DFT results

Formula; Case; Theory; Average volume per atom [A^3/atom]; expt.
alpha2-Ti3Al; -1% biaxial strain in the (11-20) plane; r²SCAN; 16; unstrained Ti3Al (P63/mmc): volume 16.72 Å³/atom (300 K, diffraction)